| Formula | Space group | Case | Method | Remark | Result | experiment |
|---|---|---|---|---|---|---|
| Rb4AuHCl2 | No. 10 | fixed Cs4AuHCl2 cell | MACE-MPA-0 (machine-learned potential) | - | lowest optical phonon at the zone centre (negative if imaginary) 29.41 cm⁻¹ | - |
| Sr2AuBiO6 | C2/m | +1.6% biaxial strain in the (010) plane, other dimensions held | HISS | - | calculated band gap 3.5 eV | - |
| InAl5AsSb5 | No. 156 | biaxial ε_∥ = +3%, (11-20) plane | HSE06 hybrid DFT | - | calculated smallest direct gap 0.807 eV; energy relative to the unstrained cell 18.73 meV/atom; mean in-plane stress, positive in tension 3.320 GPa | - |
| As4Se3 | R-3m | +1.5% uniaxial strain along [1-100] | rev-vdW-DF2 | without LO-TO splitting | highest zone-center phonon frequency 257 cm⁻¹ | - |
| Mg4Te3Se | No. 221 | - | DFT (PBEsol) | - | highest zone-centre vibration of the computed cell 209.1 cm⁻¹ | - |
| cobalt distannide | No. 140 | uniaxial [110] strain of -1.5% | DFT-LDA | - | density of states within about 0.2 eV of the Fermi level 0.511 states/eV per atom; energy relative to the unstrained cell 2.491 meV/atom; uniaxial stress, positive in tension -2.970 GPa | - |
| strontium zirconium trioxide | No. 62 | - | mBEEF | doubtful: it includes the strain energy of another functional's geometry | formation energy -3.6 eV per atom | formation enthalpy = -422.6 kcal/mol (298 K) |
| MoTeSe | No. 8 | - | DFT-LDA | doubtful | mean electron effective mass 0.57 electron masses | - |
| BaSF6 | No. 5 | - | DFT (PBEsol) | without LO-TO splitting | highest zone-center phonon frequency 719 cm⁻¹ | - |
| Mg3Zn3SnO8 | No. 12 | fixed Mg3Zn3GeO8 cell | HSE06 hybrid DFT | - | calculated band gap 3.8 eV | - |
| MgZn2Se3 | No. 115 | - | DFT (PBEsol) | - | lowest optical phonon at the zone centre (negative if imaginary) 41.50 cm⁻¹; mean electronic relative permittivity 6.390; mean lattice thermal conductivity at 300 K 10.94 W/(m K); lattice thermal conductivity across the c axis at 300 K 12.36 W/(m K); lattice thermal conductivity along the c axis at 300 K 8.085 W/(m K); mean lattice thermal conductivity at 300 K with a single isotope of each element 11.39 W/(m K) | MgZn2Se3 (alloy, P63mc): thermal conductivity = 2.287 W/(m K) (295 K, photopyroelectric calorimetry) |
| Rb2SnF2Cl4 | No. 12 | - | AM05 | doubtful | hole mass (harmonic mean over directions) 1.510 m_e | - |
| Cu2HgSiSTe2Se | No. 8 | shear strain of +1.2% between the [001] and [010] directions | DFT (PBEsol) | - | energy relative to the unstrained cell 0.273 meV/atom; shear stress 0.307 GPa | - |
| Ga2Al3N3P2 | No. 160 | P = 7.5 GPa | r2SCAN meta-GGA | - | volume 13 Å³ per atom | - |
| AgCuSn | P-6m2 | - | HSE06 hybrid DFT | - | lowest optical phonon at the zone centre (negative if imaginary) 11.88 cm⁻¹ | - |
| HfPtS2Se2 | No. 12 | - | DFT-LDA | doubtful: the gap is so narrow that the bands may be crossed or inverted | calculated band gap 0.1 eV | - |